DFT results

| Formula | Symmetry | observed | Method | Volume [Å³ per atom] |
|---|---|---|---|---|
| FrCrMo2O8 | P-3m1 | - | r2SCAN+U | 19.3 |
| Sr$_2$AuSb | Fm$\bar{3}$m | - | r2SCAN+rVV10 | 30.1 |
| Sr$_3$Pd$_2$Sn$_3$ | Cmcm | - | r²SCAN | 27.6 |
| Ni$_2$ZnGa$_4$ | R$\bar{3}$m | - | r²SCAN | 15.5 |
| Ag$_2$Cr$_2$TiSe$_6$ | P$\bar{3}$1m | - | r²SCAN | 21.1 |
| Sr$_3$La$_2$Co$_4$FeO$_{15}$ | P1 | - | r2SCAN+U | 11.4 |
| Mg2Cu3Ga2 | C2/m | - | r²SCAN | 15.4 |
| LaAg(IO$_3$)$_4$ | Cc | - | r2SCAN+rVV10 | 15.9 |
| RbCr$_3$S$_3$ | P6$_3$/m | - | r²SCAN | 22.0 |
| Y$_8$Sn$_3$BiTe$_4$ | R$\bar{3}$m | - | r2SCAN+rVV10 | 29.9 |
| MnFeIrGa | F-43m | - | r²SCAN | 13.5 |
| La$_5$Mg$_4$Ga | P4/mmm | - | r²SCAN | 30.6 |
| Zr$_5$In$_3$S | P6$_3$/mcm | - | r²SCAN | 21.4 |
| MgIn | C2/m | MgIn (P4/mmm): volume = 23.03 Å³/atom (diffraction) | r²SCAN | 23.2 |
| HfMnGe | P$\bar{6}$2m | - | r²SCAN | 16.6 |
| CaLaMg2Co | P4/mmm | - | r²SCAN | 27.3 |
| GeF$_2$ | C2/c | GeF2 (P212121): volume = 16.73 Å³/atom (diffraction) | r2SCAN+rVV10 | 15.3 |
| CsMgPuS$_3$ | Cmcm | - | r2SCAN+rVV10 | 29.0 |
| KPu(AsO$_4$)$_2$ | C2/m | - | r²SCAN | 18.6 |
| Ca$_2$InF$_7$ | P2$_1$/c | - | r²SCAN | 12.4 |
| Ti$_4$NiAl$_{11}$ | P4mm | - | r²SCAN | 15.2 |
| Ba$_3$In$_2$TeO$_9$ | Immm | - | r²SCAN | 14.5 |
| PuBe13 | Fm-3c | - | r²SCAN | 9.6 |
| NaMg$_2$InSe$_4$ | I$\bar{4}$2m | - | r2SCAN+rVV10 | 27.9 |